## arsenopyrite-type cobalt diantimonide, +2% (001) biaxial strain
DFT (PBEsol) results
lattice constant a: 6.567 Å
lattice constant b: 6.448 Å
lattice constant c: 6.467 Å
density: 8.335 g/cm³
mean distance to the nearest neighbour: 2.516 Å
shortest distance from Co to its first shell of neighbours: 2.490 Å
lab value: CoSb2 (P21/c): a = 6.508, b = 6.388, c = 6.543 Å (powder, on the paper's own axes); unstrained CoSb2 (arsenopyrite, P21/c): density 8.37 g/cm³ (298 K)

## Zr2SrBaO6 [Amm2], +1.6% (100) biaxial strain
DFT (PBE) results
mean electron mass: 0.66 m_e

## Ta3Sr2NaO10 [P4/mmm], with the lattice vectors of NaCa2Ta3O10
B3LYP results
theoretical band gap: 3.87 eV

## ScGe2InTe5 [P3m1], under 1 GPa
rev-vdW-DF2 results
change in volume: -2.710 %